First-principles data

Formula & Symmetry & System & Method & Remark & Result & lab value \\
\hline
trigonal SiGe11 & P3m1, No. 156 & antimony substitutional on silicon (Sb_{Si}), 1 of 4 replaced & DFT-PBE & doubtful & substitution energy 0.4 eV & - \\
AuAg & R-3m & (11-20) surface, 7.3 Å film & PBE+rVV10L & - & vacuum work function 4.6 eV & - \\
trigonal LiTi3S6 & P-3m1, No. 164 & zirconium substitutional on titanium (Zr_{Ti}) (site 2 of 2), 1 of 9 replaced & PBE+D3(BJ) & doubtful & density of states N(E) averaged over approximately E_F ± 0.4 eV 0.346 states/eV per atom & - \\
tetragonal AlIn & P4/mmm, No. 123 & - & DFT-r2SCAN & - & calculated bandgap 0.0 eV & - \\
orthorhombic Li4SiCPN3 & Amm2, No. 38 & - & DFT-PBEsol & - & mean nearest-neighbor distance d_NN(Si) 1.608 Å & - \\
monoclinic BiSbS3 & Cm, No. 8 & - & DFT-r2SCAN & - & calculated lowest direct bandgap 1.220 eV & - \\
Al3SbAs2 & P3m1 & (11-20) surface, 4.2 Å film & DFT-PBE & - & average nearest-neighbor distance ⟨d_NN⟩ 2.461 Å; film thickness measured between the outermost atomic centers 2.997 Å; shortest interatomic distance 2.417 Å & - \\
tetragonal Ti2ZrCN2 (1 1 0) surface & I4mm, No. 107 & film 4.4 angstroms in thickness & DFT-r2SCAN & - & vacuum work function 2.6 eV & - \\
monoclinic HfZr3C2Si2 & Pm, No. 6 & - & MACE-MPA-0 (machine-learned potential) & - & G_Hill 83.60 GPa; E_Hill 212.1 GPa; highest Γ-point phonon frequency of the simulation cell 357.5 1/cm; Poisson's ratio (Voigt–Reuss–Hill average) 0.268; longitudinal sound velocity v_l (polycrystalline) 5.899 km s⁻¹; transverse sound velocity v_t of the polycrystalline aggregate 3.320 km s⁻¹ & - \\
hexagonal MoHf2C3 & P63mc, No. 186 & nitrogen substitutional on carbon (N_{C}) (next to 1 Hf and 3 Mo), 16.7% N-doped & DFT (LDA) & doubtful: the average over energy may be far from the value at the Fermi level itself, and can even change the other way & density of states N(E) averaged over approximately E_F ± 0.4 eV 0.641 states/eV per atom & - \\
monoclinic Co8AsP3 & Pm, No. 6 & - & DFT-PBEsol & - & net magnetic moment μ 0.1 μ_B/atom & - \\
BeSe & P63mc & neutral Se vacancy, under -3% of biaxial strain in the (0001) plane, 36-atom cell & DFT-PBEsol & - & average outward displacement of the defect's nearest neighbors -0.254 Å; max. displacement of host atoms 0.298 Å & - \\
AlCu & P4/mmm & - & DFT (LDA) & - & density of states N(E) averaged over approximately E_F ± 0.2 eV 0.328 states/eV per atom; average band velocity magnitude at E_F 9.678 10⁵ m/s & - \\
Bi3SbSe3Te3 & - & 2D sheet & DFT-HSE06 & - & calculated widest band gap in the vicinity of the Fermi level 0.914 eV; calculated energy gap between occupied and unoccupied states 0.914 eV & - \\
FeSi-type RuSi & P213 & - & MACE-MPA-0 (machine-learned potential) & - & volume 13 Å^3/atom & - \\
R8 Ge & R-3 & neutral C interstitial, 32-atom cell & GFN1-xTB (tight binding) & - & density of states N(E) averaged over approximately E_F ± 0.4 eV 0.181 states/eV per atom & - \\
orthorhombic MnFe2Co & Imma, No. 74 & - & DFT-PBEsol & - & net magnetic moment μ 2.0 μ_B/atom & - \\
hexagonal TaMoSe4 & P-6m2, No. 187 & niobium substitutional on tantalum (Nb_{Ta}), 1 of 4 replaced & rev-vdW-DF2 & - & unit-cell parameter a 3.378 Å; lattice constant c 12.92 Å; ⟨d⟩ from the doped site to its 6 NNs 2.597 Å; volume change per atom -0.025 % & - \\
spinel ZnRh2O4 & - & - & DFT-PBEsol & doubtful & ΔH_f -1.0 eV/atom & - \\
β-Ge3N4 & - & carbon substitutional on nitrogen (C_{N}) (site 2 of 2), 1 of 16 replaced & DFT (LDA) & doubtful: it includes the strain energy of another functional's geometry & substitution energy 3.5 eV & - \\
tetragonal AlWMo (1 0 0) surface & I4mm, No. 107 & film 6.5 angstroms in thickness & DFT-PBEsol & - & γ_surf 3.1 J/m^2 & - \\
BeSnP2 & - & thin (110)-oriented layer, roughly 10 angstroms thick, using the ordered phase's crystallographic axes, outermost phosphorus atoms replaced by arsenic & DFT-PBEsol & - & average nearest-neighbor distance ⟨d_NN⟩ 2.247 Å; thickness between the outermost atoms 8.469 Å; first-neighbor distance from a substitutional site to the film's host atoms 2.184 Å & - \\
monoclinic SnSSe & P21/m, No. 11 & biaxially strained by +1.6% in the (100) plane, i.e. {0001} in hexagonal notation & PBE+D3(BJ) & - & unit-cell parameter a 5.821 Å; unit cell dimension b 3.818 Å; lattice constant c 6.596 Å & - \\
CuTaS3 & Pnma & (001) surface, 11.7 Å film & DFT-HSE06 & - & calculated lowest direct bandgap 1.207 eV & CuTaS3 (Pnma): optical gap 1.0 eV (roughly, at an unstated temperature, by diffuse reflectance, on a powder) \\
4H-GaSe & - & 2D sheet, 2-layer stack & PBE+D3(BJ) & - & average nearest-neighbor distance ⟨d_NN⟩ 2.468 Å; thickness between the outermost atoms 12.79 Å; average spacing between neighboring layers 7.961 Å & - \\
orthorhombic SrTiO3 & Imma, No. 74 & fluorine substitutional on oxygen (F_{O}) (6-fold site), 8.33% F-doped & DFT-PBE & - & unit-cell parameter a 5.589 Å; unit cell dimension b 7.909 Å; lattice constant c 5.589 Å; ⟨d⟩ from the doped site to its 2 NNs 2.147 Å; volume change per atom 1.294 % & - \\
orthorhombic Pt2Pd4GeSi2 (1 1 0) surface & Amm2, No. 38 & film 6.9 angstroms in thickness & DFT-r2SCAN & - & density of states N(E) averaged over approximately E_F ± 0.2 eV 0.297 states/eV per atom & - \\
hexagonal TaSiC2 & P63mc, No. 186 & nitrogen substitutional on carbon (N_{C}) (next to 4 Ta), 1 of 24 replaced & DFT-PBE & - & density of states N(E) averaged over approximately E_F ± 0.4 eV 0.276 states/eV per atom & - \\
tetragonal Ga4AlN5 (1 0 0) surface & I-4, No. 82 & film 3.5 angstroms in thickness & DFT-PBE & - & electron affinity χ 4.1 eV & - \\
Cd4SeTe3 & R3m & - & DFT-PBE & - & calculated bandgap 0.3 eV & - \\
monoclinic Mo2SeTe3 & P21/m, No. 11 & 2D sheet, 1-layer slab & DFT-PBEsol & doubtful & VBM depth below vacuum 5.2 eV & - \\
beta-Si3N4 (0001) surface & P63/m, No. 176 & film 7.3 angstroms in thickness & DFT-HSE06 & - & calculated bandgap 3.2 eV & bulk Si3N4 (amorphous): band gap 5.0 eV (stoichiometric) \\